Computed values

| Formula | Symmetry | Case | Theory | Result | experiment |
|---|---|---|---|---|---|
| tetragonal FeGe2 | I4/mcm, #140 | - | r²SCAN | binding energy per atom relative to free atoms 4.05 eV atom⁻¹ | - |
| scheelite-type SrMoO4 | I41/a | on the r2SCAN structure | B3LYP | calculated direct band gap 5.56 eV | - |
| Ti2AlC MAX phase | P63/mmc | - | LDA | longitudinal acoustic velocity (v_L) 8.69 km/s; transverse sound velocity 5.42 km/s; characteristic Debye temperature Θ 750 K | longitudinal speed of sound 8.525 km/s (polycrystal, ultrasonic speeds of sound), transverse speed of sound 5.423 km/s (polycrystal, resonant ultrasound spectroscopy), Debye temperature 732 K (211 MAX phase, from elastic constants) |
| rhombohedral GdFe3(BO3)4 | R32, #155 | - | HSEsol | a 9.500 Å; c-axis length 7.515 Å | a = 9.52, c = 7.544 Å (trigonal huntite type, single crystal, 293 K, hexagonal setting, single-crystal X-ray diffraction) |
| θ-CuAl2 | I4/mcm, #140 | - | r2SCAN0 | formation energy -0.17 eV atom⁻¹ | formation enthalpy -9.75 kcal/mol (298 K) |
| triclinic Ce6Si4S17 | P-1, #2 | - | r2SCAN+rVV10 | binding energy per atom relative to free atoms 5.34 eV atom⁻¹ | - |
| anatase TiO2 | - | - | PBE0 | calculated bandgap 4.45 eV | band gap 3.2 eV (anatase) |
| MnP-type CrAs | - | - | HSEsol | formation energy -0.44 eV atom⁻¹ | - |
| monoclinic GaCl3 | C2/m, #12 | - | BEEF-vdW | mean atomic volume 33.0 Å³ per atom | volume 29.31 Å³/atom (diffraction) |
| tetragonal ThOTe | P4/nmm, #129 | - | r2SCAN+D4 | mean atomic volume 21.8 Å³ per atom | volume 21.47 Å³/atom (diffraction) |
| alpha-Dy2S3 | - | - | revPBE | a 7.387 Å; lattice constant b 3.911 Å; c-axis length 15.313 Å | a = 7.282, b = 3.878, c = 15.14 Å (295 K, powder X-ray diffraction, on the paper's own axes) |
| orthorhombic Na2ZnSn2S6 | Fdd2, #43 | r2SCAN+rVV10 optimized structure | LC-ωPBE | calculated bandgap 7.81 eV | band gap 2.71 eV (orthorhombic) |
| tetragonal Hf3Ge2 | P4/mbm, #127 | - | vdW-DF3-opt2 | formation energy -0.71 eV atom⁻¹ | - |
| L12 CrPt3 | - | - | MS2 | a 3.862 Å | a = 3.874 Å (quoted Cr-Cr distance along the cube edge) |
| A15 V3Ir | Pm-3n, #223 | - | PET-OMATPES (a learned potential that was trained on r2SCAN), at its own relaxed structure and not DFT's | mean atomic volume 13.5 Å³ per atom | volume 13.70 Å³/atom (diffraction) |
| Cs2Cd3Te4 | Ibam | - | r2SCAN0 | a 6.802 Å; lattice constant b 13.221 Å; c-axis length 15.676 Å | a = 6.667, b = 13.01, c = 15.39 Å (diffraction, on the paper's own axes) |